(010) honeycomb lithium iridate surface, 4.2 Å film by HSE06 => computed bandgap 0.00 eV; vs lab value: bulk Li2IrO3 (C2/m): band gap = 0.34 eV (optical conductivity onset)
MgScCo4B4 [No. 123], neutral Sc-site vacancy, 40-atom cell, from the pure elements by r²SCAN => defect formation enthalpy ΔHf 4.42 eV
RbAmO2F2 [R-3m], (11-20) surface, 4.2 Å film by HSE12s => magnetic moment 0.67 Bohr magnetons per atom
Ti2TaAl3 [No. 65] by PET-OMAD-S (machine-learned potential) => G_VRH 70.67 GPa, Hill-averaged Young's modulus 177.0 GPa, Poisson's ratio (Hill) 0.252, longitudinal wave velocity of the polycrystalline aggregate 5.854 km/s, polycrystalline transverse sound velocity 3.369 km/s, θD from the mean sound velocity 443.0 K
Mg2Au4AgAl [No. 166], neutral Mg on the Al site, 32-atom cell, from the pure elements by PBEsol => defect formation enthalpy ΔHf -0.20 eV
SnGeSi5C3 [No. 8] by PET-MAD-S 1.6 (machine-learned potential) => polycrystalline transverse sound velocity 4.504 km/s, θD from the mean sound velocity 602.7 K
HfZr3N2 [Amm2], O substituting for N (next to 1 Hf and 5 Zr), 1 in 8 by HSE06 => ΔE_sub -1.53 eV
Zr2CuSi4 [Cmcm], (001) surface, 3.7 Å film by LDA => density of states N(E) averaged over approximately EF ± 0.2 eV 0.583 states/eV per atom